{"formula": "AlAg", "sg": "P2₁3, cubic", "xc": "OFR2", "volume [Å^3/atom]": 16.3, "experimental value": "AlAg (R-3m): volume = 17.18 Å³/atom (diffraction)"}
{"formula": "α-magnesium sulfate", "xc": "DFT-PBEsol", "volume [Å^3/atom]": 11.0, "experimental value": "volume = 10.96 Å³/atom (4 K, diffraction)"}